Computed values

L12 TaIr$_{3}$ (Pm-3m, no. 221), biaxially strained by +2.25% in the (001) plane, cell otherwise fixed by CHGNet 0.3.0 (machine-learned potential) -> E$_{strained}$ − E$_{unstrained}$ 24.50 meV atom⁻¹, avg. in-plane stress (+ = tension) 11.67 GPa
Mg$_{3}$Pd$_{3}$As$_{4}$ (P-43m, no. 215), uniaxial strain ∥ [111]: +1.6% by DFT (PBEsol) -> unit-cell parameter a 5.937 Å, theoretical density 5.492 g/cm^3, mean nearest-neighbour distance 2.545 Å, shortest Mg–X distance (X in the first shell) 2.768 Å, distance from Mg to its farthest first-shell neighbor 2.992 Å, mean strain normal to the load axis -0.630 %
RuRhCo$_{8}$ (P3m1, no. 156), uniaxial strain ∥ [11-20]: +2% by MACE-MPA-0 (machine-learned potential) -> volume 11.8 Å3/atom
Ge$_{2}$N$_{2}$O (Cmc2$_{1}$, no. 36) by PBE+rVV10L -> calculated direct band gap 2.822 eV
CdHgBr$_{4}$ (C2/m, no. 12) by RPBE -> electron effective mass 0.32 mₑ
RbKMg$_{2}$F$_{6}$ (P4/mmm, no. 123) by HSE06@PBE -> calculated direct band gap 9.719 eV
Sn$_{3}$S$_{2}$Se$_{4}$ (P3m1, no. 156) by r2SCAN+D3(BJ) -> ΔE$_{f}$ -0.48 eV atom⁻¹
RuCoPd$_{2}$Si$_{8}$ (P2/m, no. 10) by DFT (PBE) -> electronic DOS in a window of about ±0.4 eV centered on the Fermi energy 0.263 states/eV per atom
alpha-GeTe, external pressure of 4.5 GPa by SCAN -> volume 24.5 Å3/atom [observed: GeTe (Fm-3m) at ambient pressure: volume 27.16 Å³/atom (diffraction)]
L10 NiAu, FM by DFT (PBE) (remark: doubtful) -> unit-cell parameter a 2.931 Å, c-axis length 3.343 Å
1T-PtSe$_{2}$ (P-3m1, no. 164) by optB88-vdW (remark: doubtful: it relaxed to a cell whose proportions differ from the given one's by over 8%) -> electronic DOS in a window of about ±0.2 eV centered on the Fermi energy 0.160 states/eV per atom, avg. Fermi velocity v$_{F}$ 3.453 10⁵ m/s
SrGaSi$_{2}$ (P4/mmm, no. 123), external pressure of 0.5 GPa by PBE+SOC -> volume 21.1 Å3/atom